Ga<sub>3</sub>Na<sub>3</sub>Sb<sub>4</sub>O<sub>12</sub> [I-43d] by r2SCAN meta-GGA → total magnetic moment per atom 0.00 Bohr magnetons per atom
calcium hafnium sulfide (CaHf<sub>7</sub>S<sub>12</sub>) [C2/m] by r2SCAN meta-GGA → modulus of rigidity 43 GPa, E 105 GPa
ZrBi2 [I4/mcm], (112) surface by r2SCAN meta-GGA → surface energy 0.79 J m-2
CuY<sub>2</sub>KTeSe<sub>3</sub> [Cmcm] by r2SCAN+rVV10 → volume per atom 26.7 Å3/atom
La<sub>3</sub>SiBr<sub>2</sub> [I4/mmm] by r2SCAN+rVV10 → E<sub>form</sub> -1.36 eV atom⁻¹
Ni<sub>18</sub>SiSb<sub>17</sub> [P-62m], slab: large by RPBE → hydrogen adsorption energy calculated with the RPBE functional -0.16 eV, sulfur adsorption energy calculated with the RPBE functional -0.78 eV, DFT-RPBE ΔΔE_ads(H − S) 0.62 eV
CaRb<sub>2</sub>H<sub>2</sub>F<sub>2</sub> [I4/mmm] by PBEsol ΔSCF, scaled to measurement → estimated lowest 4f→5d absorption energy of Ce³⁺ 3.30 eV
Y3Zr2Pt3 [P63/mcm] by r2SCAN meta-GGA → B<sub>0</sub> 100 GPa